[PET-OMAD-S (machine-learned potential)] hexagonal Be (beryllium) (P63/mmc), at a pressure of 4 GPa: volume per atom = 7.6 Å³ per atom [measured: Be (P63/mmc) at ambient pressure: volume = 8.11 Å³/atom (diffraction)]